Computed values

With r2SCAN+rVV10, we obtain for Mo3S7 (Cm, No. 8) a ρ_calc of 4.29 g/cm3, an energy above the convex hull of competing phases of 12 meV/atom and an atomisation energy per atom of 4.83 eV/atom.
With r2SCAN+U, we obtain for Ni2FeF7 (P2_12_12, No. 18) a ρ_calc of 4.48 g/cm3 and an energy above the convex hull of competing phases of 17 meV/atom.
With r2SCAN+rVV10, we obtain for the (110) surface of CuMg2AlTe4 (I-42m) a specific surface energy of 0.5 J m-2.
Calculations on Ni2Pd3 (P-3m1) (double counting: fixed, bands: r2scan, kelvin: 300) with r2SCAN+DMFT at 300 K with a fixed double counting, paramagnetic yield a DMFT gap in the paramagnetic phase of 0.0 eV, a largest long-time local moment (z component, paramagnetic DMFT) of 0.51 μ_B and a maximum instantaneous local moment along a single axis (DMFT) of 1.05 μ_B.
With r2SCANh, we obtain for Lu2MgTaO5N (P2_1, No. 4) an enthalpy of formation of -3.1 eV/atom.
Calculations on Ni3V2O6 (P-1, No. 2) with r2SCAN+U yield a net magnetization of 0.0 μ_B/atom.
Calculations on Tl4SnS3 (Cc, No. 9) with r2SCAN+rVV10 yield a volume of 28 Å3/atom. Measurements on Tl4SnS3 (P4/ncc) find a volume of 27.26 Å³/atom (diffraction).
Calculations on RbIn2 (Pm-3m, No. 221) with r2SCAN meta-GGA yield an enthalpy of formation of -0.2 eV/atom.
With r2SCAN+U, we obtain for the (01-12) surface of Ni5O8 (R-3m) (remark: may be polar) a specific surface energy of 1.3 J m-2.
With r2SCAN meta-GGA, we obtain for ordered MnSn0.5Ge0.5 (P2_1, No. 4) a site magnetic moment (max.) of 3.65 μ_B, a net magnetization of 0.00 T, a spin polarization ratio at the Fermi energy (absolute value) of 0.00 % and an E(lowest non-FM order) − E(FM) of -67 meV per magnetic atom.
With r2SCAN meta-GGA, we obtain for Na4Cu2NiF10 (P2_1, No. 4) an enthalpy of formation of -2.5 eV/atom.
With r2SCAN meta-GGA, we obtain for LuScVFe3 (P6_3mc, No. 186) a net magnetization of 0.5 μ_B/atom.
With r2SCAN meta-GGA, we obtain for LiBaSr2Sc2GaAs2O5 (111) (Cmme, No. 67) a specific surface energy of 1.0 J m-2.
With r2SCAN+rVV10, we obtain for Cu3AsO4 (I-42m, No. 121) (spin-restricted) a volume of 12 Å3/atom.
Calculations on Nb3F2 (C2/m, No. 12) (spin-restricted) with r2SCAN meta-GGA yield an enthalpy of formation of -1.6 eV/atom.
With r2SCAN+rVV10, we obtain for SbTe2IO12 (P-1) a modulus of elasticity in shear of 112 GPa and a Young modulus of 253 GPa.
Calculations on YNi2F7 (P2_12_12_1, No. 19) with the learned potential PET-OMATPES, at its own relaxed structure and not DFT's yield a volume V after geometry optimisation with a machine-learned force field of 11.35 Å3/atom, a MLFF-predicted E_form after MLFF relaxation of -3.065 eV/atom and a ΔE_MLIP vs. competing phases (all phases MLIP-relaxed) of 85 meV/atom.
With r2SCAN meta-GGA, we obtain for Sr3Sn (Pm-3m, No. 221) a compression modulus of 24 GPa.
With r2SCAN+U, we obtain for Cr2WO4Cl4 (I4_1/amd, No. 141) a site magnetic moment (max.) of 2.45 μ_B, a net magnetization of 0.00 T and an E(lowest non-FM order) − E(FM) of -6 meV per magnetic atom.
Calculations on scandium sesquitelluride (Sc2Te3) (Fddd, No. 70) with r2SCAN+rVV10 yield a ρ_calc of 5.29 g/cm3, an energy above the convex hull of competing phases of -51 meV/atom and an atomisation energy per atom of 4.63 eV/atom. When Sc2Te3 (phase not stated) is measured, the density is 5.29 g/cm³ and the cohesive energy is 4.38 eV per atom (heats of formation).
With PBEsol+DMFT at 600 K, we obtain for Gd3RuO7 (Cmc2_1, No. 36) a fractional character of one magnetic ion type at the poorer band-gap edge from DMFT of 50 %.
With DFT (PBEsol), we obtain for Rh2Si (Fm-3m) a modulus of elasticity in shear of 51 GPa and a Young modulus of 144 GPa.
With r2SCAN meta-GGA, we obtain for Ca2NiCoN2 (P4_2/mnm, No. 136) a ρ_calc of 4.25 g/cm3, an energy above the convex hull of competing phases of 9 meV/atom, an atomisation energy per atom of 4.58 eV/atom and a density of states at the Fermi level of 0.23 per eV per atom.
With r2SCAN+rVV10, we obtain for Mn3As2 (C2/m) an enthalpy of formation of -0.3 eV/atom.
Calculations on MnHfF8 (P42/mmc) with r2SCAN meta-GGA (remark: the crystal is unstable) yield an energy required to liberate one F2 molecule of 2.21 eV per molecule.
Calculations on LiMn2Fe3O8 (P4_32_12, No. 96) with r2SCAN+U yield a net magnetization of 0.2 μ_B/atom.
With r2SCAN meta-GGA, we obtain for the (01-12) surface of LiFeAlH6 (R3) (no spin) (remark: may be polar) a specific surface energy of 0.9 J m-2.
With r2SCAN+rVV10, we obtain for CoGaSn2Sb3 (Cm) a ρ_calc of 7.34 g/cm3, an energy above the convex hull of competing phases of 118 meV/atom, an atomisation energy per atom of 3.34 eV/atom and a density of states at the Fermi level of 0.45 per eV per atom.
Calculations on the (0001) facet of calcium nitride fluoride (Ca2NF) (R-3m, No. 166) with r2SCAN meta-GGA (remark: may be polar) yield a specific surface energy of 1.2 J m-2.
Calculations on Y3MnO6 (C2/c) with r2SCAN+U yield a ρ_calc of 5.30 g/cm3 and an energy above the convex hull of competing phases of 48 meV/atom.
With DFT (PBEsol), we obtain for CoPd6AuSe4S4 (111) (P-4, No. 81) a specific surface energy of 0.7 J m-2.
With r2SCAN meta-GGA, we obtain for the (012) facet of manganese silicide (MnSi) (P2_1/c, No. 14) a specific surface energy of 1.6 J m-2.